Within GGA-PBEsol, Hf2ZrC2N [P-3m1, no. 164] is found to have a density of states N(E) averaged over approximately E_F ± 0.2 eV of 0.165 states/eV per atom.
tetragonal SrC2 [I4/mmm] (+1% uniaxial strain along [110]) was studied in r2SCAN meta-GGA, where its unit-cell edge length a equals 4.121 Å, its unit-cell edge length c equals 6.808 Å, its mass per unit volume equals 3.207 g/cm3, its average nearest-neighbor distance ⟨d_NN⟩ equals 1.762 Å, its minimum first-shell distance around Sr equals 2.776 Å and its maximum first-shell bond length around strontium equals 2.998 Å. In experiments on unstrained SrC2 (I4/mmm), a = 4.114, c = 6.766 Å (diffraction) and the density is 3.19 g/cm³ (pycnometry).
Within r²SCAN+SOC, Ti2NbCN2 [I4mm, no. 107] is found to have a density of states N(E) averaged over approximately E_F ± 0.2 eV of 0.315 states/eV per atom.
InAlN2 [R-3m, no. 166] was studied in PBE0@PBE, where its calculated lowest direct band-gap energy E_dir equals 4.158 eV. In the lab, Al0.5In0.5N (alloy, wurtzite, P63mc) shows an optical gap of 2.56 eV (film, sputtered on sapphire, degenerate n-type 10^20-10^21 cm-3, Burstein-Moss shifted).
Within PW91, HfTiC [R3m] is found to have a density of states N(E) averaged over approximately E_F ± 0.2 eV of 0.583 states/eV per atom, an average Fermi velocity of 3.225 10⁵ m/s, an orientationally averaged unscreened plasma frequency of 3.742 eV, an in-plane Drude plasma frequency of 4.018 eV, a ħω_p,c of 3.119 eV and a direction-averaged resistivity scaling figure of merit (ρ_0λ) of 13.24 10⁻¹⁶ Ω m².
SrCd2Ga2 [I4/mmm, no. 139] was studied in DFT-LDA, where its atomic volume equals 21.7 A^3/atom.
Within GGA-PBEsol, NaSrSb [P-62m] is found to have a bulk modulus K of 31 GPa.
Within GGA-PBEsol, sulvanite Cu3NbS4 [P-43m, no. 215] is found to have a Poisson's ratio (Hill) of 0.246, a longitudinal acoustic velocity (polycrystalline average) of 4.409 km s⁻¹, a transverse elastic wave velocity in the polycrystal of 2.557 km s⁻¹ and an elastic-constant Debye temperature T_D of 311.5 K.
Within MACE-MPA-0 (machine-learned potential), RhNiAl2 [P4/mmm, no. 123] is found to have a Hill shear modulus of 86.65 GPa, a Hill Young's modulus E_H of 224.4 GPa, an elastic stiffness constant C11 of 263.7 GPa, an elastic stiffness constant C12 of 142.9 GPa, an elastic stiffness constant C13 of 140.0 GPa and an elastic stiffness constant C33 of 265.2 GPa.
TiRhCoAl [P4mm, no. 99] was studied in r2SCAN meta-GGA, where its atomic volume equals 13.1 A^3/atom.
Ge-I (external pressure of 0.5 GPa) was studied in GGA-PBEsol, where its unit-cell edge length a equals 5.658 Å, its mass per unit volume equals 5.328 g/cm3, its average nearest-neighbor distance ⟨d_NN⟩ equals 2.450 Å, its minimum first-shell distance around Ge equals 2.450 Å, its maximum first-shell bond length around germanium equals 2.450 Å and its relative change in volume ΔV/V_0 equals -0.728 %. Experimentally, Ge (diamond, Fd-3m) at ambient pressure has a = 5.658 Å (table headed low temperature). Experimentally, Ge (α, Fd-3m) at ambient pressure has a density of 5.32 g/cm³.
Li3Sb [Fm-3m] (+1.6% biaxial strain in the (001) plane, other dimensions held) was studied in PBEsol+D3(BJ), where its calculated lowest direct band-gap energy E_dir equals 2.590 eV. Experimentally, Li3Sb (Fm-3m) has a smallest direct gap of 3.1 eV (film, optical).
Within PET-OMAD-S (machine-learned potential), α-LiGaO2 [R-3m, no. 166] is found to have a bulk modulus K of 131 GPa.
CrB-type NiB ((100) biaxial strain, ε = -2.4%) was studied in PET-OMAD-S (machine-learned potential), where its atomic volume equals 7.7 A^3/atom. Experimentally, unstrained NiB (Cmcm) has a volume of 8.02 Å³/atom (diffraction).
CuAu-ordered InGaP2 [P-4m2] (+1.5% biaxial strain in the (001) plane) was studied in GGA-PBEsol, where its bulk modulus K equals 70 GPa.
Within GGA-PBE, NaCl-type BaS ((001) biaxial strain, ε = +2.4%) is found to have an atomic volume of 34.5 A^3/atom. When unstrained BaS (Fm-3m) is measured, the volume is 32.58 Å³/atom (diffraction).